Simulation summary

r2SCAN gives chromium vanadate-III a maximum on-site magnetic moment of 2.34 Bohr magnetons, a spontaneous magnetization of 0.00 T and an energy by which FM order is favored over the best competing order of -16 meV per magnetic atom. When CrVO4 (Cmcm) is measured, the ordered moment is 2.1 μB (powder, for Cr, 4.2 K, low-resolution neutron diffraction).
r2SCAN+U gives Co3Cm5NbO13 (P2_1) a maximum on-site magnetic moment of 6.38 Bohr magnetons, a spontaneous magnetization of 0.00 T and an energy by which FM order is favored over the best competing order of -29 meV per magnetic atom.
r2SCAN predicts that Ga2O4V (Imma) has a maximum on-site magnetic moment of 2.08 Bohr magnetons, a spontaneous magnetization of 0.00 T, a magnitude of the spin polarisation of the Fermi-level density of states of 0.00 % and an energy by which FM order is favored over the best competing order of -115 meV per magnetic atom.
r2SCAN predicts that BiLa3O4 (P4/mmm) (remark: the magnetic order is undecided) has a maximum on-site magnetic moment of 0.24 Bohr magnetons, a spontaneous magnetization of 0.00 T, a magnitude of the spin polarisation of the Fermi-level density of states of 0.00 % and an energy by which FM order is favored over the best competing order of -3 meV per magnetic atom.
r2SCAN gives Li2Mn(CO3)F2 (Pbam) a maximum on-site magnetic moment of 4.17 Bohr magnetons, a spontaneous magnetization of 0.00 T and an energy by which FM order is favored over the best competing order of -4 meV per magnetic atom.
r2SCAN+U gives BiNiO4 (I4_1md) a maximum on-site magnetic moment of 1.17 Bohr magnetons, a spontaneous magnetization of 0.17 T and an energy by which FM order is favored over the best competing order of 39 meV per magnetic atom.
r2SCAN+U predicts that AlTi3B6O16 (Cm) (remark: the magnetic order is undecided) has a maximum on-site magnetic moment of 0.62 Bohr magnetons, a spontaneous magnetization of 0.06 T and an energy by which FM order is favored over the best competing order of -0.3 meV per magnetic atom.
r2SCAN predicts that NbOTi2Zr3 (Fd-3m) has a maximum on-site magnetic moment of 0.05 Bohr magnetons, a spontaneous magnetization of 0.03 T and a magnitude of the spin polarisation of the Fermi-level density of states of 14 %.
r2SCAN gives CaIrRh (P4_122) a maximum on-site magnetic moment of 0.31 Bohr magnetons, a spontaneous magnetization of 0.12 T, a magnitude of the spin polarisation of the Fermi-level density of states of 16 % and an energy by which FM order is favored over the best competing order of 8 meV per magnetic atom.
r2SCAN predicts that Ca3LaGe4 (Pmm2) has a maximum on-site magnetic moment of 0.06 Bohr magnetons, a spontaneous magnetization of 0.02 T and a magnitude of the spin polarisation of the Fermi-level density of states of 3 %.
r2SCAN gives Hg3IrO6 (R-3) a maximum on-site magnetic moment of 1.01 Bohr magnetons, a spontaneous magnetization of 0.00 T and an energy by which FM order is favored over the best competing order of -79 meV per magnetic atom.
r2SCAN+rVV10 gives BY (P6/mmm) a maximum on-site magnetic moment of 0.15 Bohr magnetons, a spontaneous magnetization of 0.16 T, a magnitude of the spin polarisation of the Fermi-level density of states of 29 % and an energy by which FM order is favored over the best competing order of 10.7 meV per magnetic atom.
r2SCAN gives C4MnSc3 (Immm) a maximum on-site magnetic moment of 2.56 Bohr magnetons, a spontaneous magnetization of 0.00 T, a magnitude of the spin polarisation of the Fermi-level density of states of 0.00 % and an energy by which FM order is favored over the best competing order of -43.1 meV per magnetic atom.
r2SCAN predicts that Fe3Mn5Si16 (Cm) has a maximum on-site magnetic moment of 1.50 Bohr magnetons and an energy by which FM order is favored over the best competing order of -45 meV per magnetic atom.
r2SCAN+U gives MnO4Zn3 (I-42m) a maximum on-site magnetic moment of 4.04 Bohr magnetons, a spontaneous magnetization of 0.00 T and an energy by which FM order is favored over the best competing order of -1 meV per magnetic atom.
HSE06+D3 gives Li2Te2V (R-3m) a maximum on-site magnetic moment of 2.59 Bohr magnetons, a spontaneous magnetization of 0.00 T and an energy by which FM order is favored over the best competing order of -17 meV per magnetic atom.